First-principles data

orthorhombic O<sub>4</sub>PdRu (Cmmm, no. 65) / SevenNet-0 (machine-learned potential) / frequency of the lowest Γ-point optical mode (negative values denote imaginary frequencies): 87.39 cm-1
triclinic Nb<sub>2</sub>S<sub>7</sub>SeW<sub>2</sub> (P1, no. 1), Te substituting for S (site 6 of 7), substituted fraction x = 1/28 / GFN1-xTB (tight binding) / DOS within ~0.4 eV of E<sub>F</sub>: 0.759 states/eV per atom
orthorhombic Fe<sub>4</sub>O<sub>11</sub>Sr<sub>4</sub> (Cmmm, no. 65) / PBEsol (remark: not the ground state) / DOS within ~0.4 eV of E<sub>F</sub>: 0.403 states/eV per atom / spin polarization near the Fermi level: -38.47 % / largest on-site spin moment: 2.796 μB [lab value: ordered moment 3.55 μB (for Fe, the largest, as the other Fe site stays paramagnetic)]
(100)-oriented tetragonal As<sub>2</sub>Ga<sub>4</sub>NSb surface (I-42m, no. 121), 11.0 Å thick layer / HSE06 (remark: doubtful) / WF: 5.0 eV
(111)-oriented vacancy-ordered double perovskite cesium hexabromohafnate surface (Fm-3m, no. 225), 18.7 Å thick layer / HSE06 / mean nearest-neighbour (NN) spacing: 2.892 Å / slab thickness between the outermost nuclei: 15.81 Å / smallest interatomic separation: 2.604 Å
rhombohedral Al<sub>3</sub>Mg<sub>2</sub>Rh (R-3m, no. 166), Ir substituting for Rh, 25% Ir doping / PBEsol / DOS within ~0.4 eV of E<sub>F</sub>: 0.359 states/eV per atom
Cu14ZnGe (Amm2) / LDA / DOS within ~0.4 eV of E<sub>F</sub>: 0.301 states/eV per atom
(110)-oriented tetragonal AlCoCu<sub>3</sub> surface (I4mm, no. 107), 7.5 Å thick layer / LDA / WF: 4.8 eV
CoNi2, (0001) film, about 12 Å thick ({111} on the underlying cubic axes), with Fe for the outermost Ni / MVS / DOS within ~0.2 eV of E<sub>F</sub>: 1.212 states/eV per atom / spin polarization near the Fermi level: -78.12 % / largest on-site spin moment: 2.838 μB
(001)-oriented monoclinic Nb<sub>8</sub>Ta<sub>3</sub> surface (C2/m, no. 12), 12.4 Å thick layer / r2SCAN / mean nearest-neighbour (NN) spacing: 2.727 Å / slab thickness between the outermost nuclei: 11.36 Å / smallest interatomic separation: 2.631 Å
(100)-oriented tetragonal silver tantalate surface, 8.3 Å thick layer / r2SCAN+rVV10 / E<sub>vac</sub> − E<sub>CBM</sub>: 3.9 eV
monoclinic Pt<sub>2</sub>SSe<sub>7</sub>V<sub>2</sub> (Pm, no. 6), neutral Se vacancy (site 6 of 7), 24 atoms per supercell, pure elements as reference / rVV10 / energy of formation: 0.8 eV
(110)-oriented tetragonal ordered CoGa<sub>0.2</sub>Al<sub>0.8</sub> surface (P4/mmm, no. 123), 4.0 Å thick layer / HSE06 / calculated E<sub>g</sub>: 0.0 eV
Be2Hf (P6/mmm), (11-20) surface, 7.5 Å film / LDA / calculated E<sub>g</sub>: 0.0 eV
monoclinic Bi<sub>2</sub>FeHfO<sub>6</sub> (P2<sub>1</sub>/c, no. 14), Sn substituting for Bi, substituted fraction x = 1/8 / r2SCAN / calculated largest energy gap near the Fermi level: 1.410 eV / calculated E<sub>gap</sub> (HOMO-LUMO): 0.000 eV
cubic Ba<sub>3</sub>MgO (Pm-3m, no. 221) / HISS / DOS within ~0.4 eV of E<sub>F</sub>: 0.744 states/eV per atom
tetragonal ordered ZnSe<sub>0.2</sub>Te<sub>0.8</sub> (I-4m2, no. 119) / PBEsol / elastic stiffness coefficient c<sub>13</sub>: 41.99 GPa / elastic stiffness coefficient c<sub>33</sub>: 72.85 GPa / elastic stiffness coefficient c<sub>44</sub>: 33.02 GPa / Voigt-Reuss-Hill Poisson ratio ν<sub>VRH</sub>: 0.297 / polycrystalline longitudinal elastic wave velocity v<sub>l</sub>: 3.884 km s⁻¹ / transverse elastic wave velocity in the polycrystal: 2.088 km s⁻¹
Pd5Au7 (C2/m) / EAM (force field) / isotropic shear modulus μ (Hill approximation): 35.14 GPa / E<sub>Hill</sub>: 98.79 GPa / Voigt-Reuss-Hill Poisson ratio ν<sub>VRH</sub>: 0.406 / polycrystalline longitudinal elastic wave velocity v<sub>l</sub>: 3.666 km s⁻¹ / transverse elastic wave velocity in the polycrystal: 1.461 km s⁻¹ / elastic-constant Debye temperature T<sub>D</sub>: 195.3 K
tetragonal Ag<sub>2</sub>La<sub>3</sub>Zn (P4/mmm, no. 123) / WC (remark: doubtful: it includes the strain energy of another functional's geometry) / E<sub>form</sub>: -0.2 eV atom⁻¹
infinite-layer CaCuO<sub>2</sub> / LDA / DOS within ~0.4 eV of E<sub>F</sub>: 0.206 states/eV per atom
Ga5NAs4 (Imm2) / r2SCAN / unit-cell edge length a: 3.852 Å / lattice parameter b: 19.36 Å / c lattice constant: 5.375 Å
(110)-oriented tetragonal LiSe<sub>2</sub>Tl surface (I-42d, no. 122), 8.4 Å thick layer / HSE06 / IP: 6.5 eV
tetragonal La<sub>6</sub>PdRh<sub>4</sub> (I-42m, no. 121), Ni substituting for Pd, substituted fraction x = 1/4 / PET-OMat-S (machine-learned potential) / substitutional energy: 0.9 eV
monoclinic Ba<sub>4</sub>Ga<sub>2</sub>O (P2<sub>1</sub>/m, no. 11), Si substituting for Ga (7-fold site), substituted fraction x = 1/8 / MS-PBEl / DOS within ~0.4 eV of E<sub>F</sub>: 0.706 states/eV per atom